{"formula": "Mg4Ag3Au", "sg": "Im-3m, #229", "case": "biaxial ε∥ = -2.25%, (001) plane", "xc": "GGA-PBEsol", "remark": "doubtful: the k-mesh, or the interpolation on it, may be too coarse", "energy difference ΔE with respect to the unstrained lattice [meV per atom]": 4.364}
{"formula": "PdSe", "sg": "P42/mmc, #131", "xc": "r²SCAN", "Debye characteristic temperature from elastic data [K]": 169.1}
{"formula": "Fe2Pt3Ni3", "sg": "P-4m2, #115", "xc": "GGA-PBEsol", "mean atomic volume [Å³/atom]": 12.6}
{"formula": "GeSi4C5", "sg": "I-4m2, #119", "case": "-1.2% [110] uniaxial strain", "xc": "GFN1-xTB (tight binding)", "CBM effective mass [m₀]": 0.42}
{"formula": "YIn2N3", "sg": "P-3m1, #164", "xc": "PET-OMAD-S (machine-learned potential)", "lowest zone-center optical phonon frequency (negative if imaginary) [cm⁻¹]": 98.18}
{"formula": "beta-TaNO", "xc": "MACE-MPA-0 (machine-learned potential)", "mean atomic volume [Å³/atom]": 10.9, "observed": "volume 10.76 Å³/atom (diffraction)"}
{"formula": "Ta2Nb3N5", "sg": "P-6m2, #187", "case": "biaxial ε∥ = +2.4%, (0001) plane", "xc": "SevenNet-l3i5 (machine-learned potential)", "energy difference ΔE with respect to the unstrained lattice [meV per atom]": 27.62, "direction-averaged in-plane stress σip (positive for tension) [GPa]": 15.90}
{"formula": "MoSn3S8", "sg": "R-3m, #166", "case": "under biaxial strain of -3.6% in the (11-20) plane, other dimensions fixed", "xc": "GGA-PBE", "theoretical energy band gap [eV]": 0.00}
{"formula": "Co2Ni3Si10", "sg": "Immm, #71", "xc": "MACE-MPA-0 (machine-learned potential)", "mean atomic volume [Å³/atom]": 13.2}
{"formula": "CaMg4La", "sg": "F-43m, #216", "xc": "PBE+U", "near-Fermi-level density of states (DOS, window half-width ≈ 0.2 eV) [states/eV per atom]": 0.667}
{"formula": "δ-VN", "xc": "GGA-PBE", "near-Fermi-level density of states (DOS, window half-width ≈ 0.2 eV) [states/eV per atom]": 0.857, "GH [GPa]": 161.4, "Hill-averaged Young's modulus [GPa]": 413.7, "c11 [GPa]": 612.5, "c12 [GPa]": 167.4, "c44 [GPa]": 129.9, "observed": "shear modulus 142 GPa (NaCl type), Young's modulus 380 GPa (cubic, 298 K); VN (Fm-3m): C11 533 GPa (film, line-focus acoustic microscopy), C12 135 GPa (film, line-focus acoustic microscopy); VN (cubic, Fm-3m): C44 132 GPa (epitaxial single-crystal film on MgO(001), 2.6 um thick, SAW velocity directional variation)"}
{"formula": "Ag3Cu2NiSn2", "sg": "Amm2, #38", "case": "under biaxial strain of -2.25% in the (010) plane, other dimensions fixed", "xc": "PET-OMat-S (machine-learned potential)", "energy difference ΔE with respect to the unstrained lattice [meV per atom]": 11.74, "direction-averaged in-plane stress σip (positive for tension) [GPa]": -5.349}
{"formula": "rutile PtO2", "sg": "P42/mnm", "xc": "vdW-DF", "mean atomic volume [Å³/atom]": 11.7}
{"formula": "Pt3Cd3SnSb", "sg": "Pm, #6", "case": "biaxial ε∥ = -2%, (100) plane", "xc": "GGA-PBE", "energy difference ΔE with respect to the unstrained lattice [meV per atom]": 5.300, "direction-averaged in-plane stress σip (positive for tension) [GPa]": -1.997}
{"formula": "WMoS2Se2", "sg": "P-6m2", "case": "-0.5% uniaxial strain along [1-100]", "xc": "PBE+D3(BJ)", "directional harmonic mean hole mass ⟨1/mh*⟩⁻¹ [m₀]": 0.760, "energy difference ΔE with respect to the unstrained lattice [meV per atom]": 0.350, "uniaxial normal stress (compression negative) [GPa]": -1.054}
{"formula": "MgGeN2", "sg": "R3m, #160", "xc": "GW (G0W0@PBE)", "theoretical minimum direct band gap [eV]": 1.597, "observed": "MgGeN2 (Pna21): band gap 4.28 eV (film, optical transmittance)"}
{"formula": "GaAl2N3", "sg": "Cmc21, #36", "case": "biaxial ε∥ = -2.4%, (001) plane", "xc": "HSE06@PBE", "theoretical minimum direct band gap [eV]": 4.863, "observed": "GaAl2N3 (alloy, P63mc): band gap 4.87 eV (film, optical transmittance and reflectance)"}
{"formula": "SnO", "sg": "Cmc21, #36", "xc": "r²SCAN+rVV10", "remark": "doubtful: it includes the strain energy of another functional's geometry", "ΔHf [eV atom⁻¹]": -1.30, "observed": "SnO (tetragonal, P4/nmm): formation enthalpy -286 kJ/mol, or -1.48 eV/atom"}
{"formula": "PbZrO3", "sg": "Amm2, #38", "case": "[001]–[010] shear strain: +2.25%", "xc": "GGA-PBEsol", "theoretical energy band gap [eV]": 2.45}
{"formula": "Cd2HgS3", "sg": "I-4m2, #119", "case": "biaxial ε∥ = -2%, (001) plane", "xc": "r²SCAN", "mean atomic volume [Å³/atom]": 25.4}
{"formula": "Al4Se3Te3", "sg": "P2/m, #10", "case": "under biaxial strain of +1% in the (001) plane, other dimensions fixed", "xc": "LDA", "near-Fermi-level density of states (DOS, window half-width ≈ 0.2 eV) [states/eV per atom]": 0.193}
{"formula": "MoSi4C5", "sg": "P3m1, #156", "xc": "MACE-MPA-0 (machine-learned potential)", "remark": "without LO-TO splitting", "highest-frequency Γ mode without LO–TO splitting [cm⁻¹]": 836}
{"formula": "HfTiVN3", "sg": "I4mm, #107", "xc": "optB88-vdW", "near-Fermi-level density of states (DOS, window half-width ≈ 0.2 eV) [states/eV per atom]": 0.509}
{"formula": "In3GaAlP5", "sg": "Imm2, #44", "case": "[100]–[010] shear strain: +3.6%", "xc": "r²SCAN", "CBM effective mass [m₀]": 0.14}